We ran r2SCAN+D4 on AgBiS₂ (silver bismuth disulfide) in R-3m, rhombohedral and found that its theoretical band gap is 0.77 eV. Measurements on AgBiS2 (phase not stated) find a band gap of 0.9 eV (reflectivity).

When a (100)-oriented ordered Mg₀.₅Zn₀.₅O surface in Pmn2₁, orthorhombic (8.3 Å film) is calculated with PBE+D3, the theoretical band gap is 2.06 eV. In the lab, Mg0.5Zn0.5O (alloy, P63mc) shows a band gap of 4.5 eV (film).

When a (100)-oriented ordered In₀.₅Ga₀.₅As surface in Pmn2₁, orthorhombic (4.1 Å film) is calculated with r2SCAN, the theoretical band gap is 2.07 eV. Experimentally, bulk In0.5Ga0.5As (alloy, F-43m) has a band gap of 0.81 eV.

When the (10-10) surface of Pd2Si in P-62m (22.2 Å film) is calculated with r2SCAN, the theoretical band gap is 0.00 eV. When bulk Pd2Si (P-62m) is measured, the band gap is 0 eV (a metal, no gap).